First-principles data

With r2SCAN, we obtain for cubic Cs2NaAlF6 (Fm-3m) (+2% biaxial strain in the (001) plane) a computed smallest direct gap of 7.870 eV. With HSE06, we obtain for Mg3ZnS4 (I-42m) a computed smallest direct gap of 4.203 eV. Calculations on Ge5Si (I-4m2) with HSE06 yield a computed smallest direct gap of 1.104 eV. As measured, Ag2HgI4 (I-4) has a band gap of 2.45 eV (nanostructure, diffuse reflectance). Calculations on silver tetraiodomercurate (P-42m) with optB88-vdW yield a computed smallest direct gap of 0.951 eV.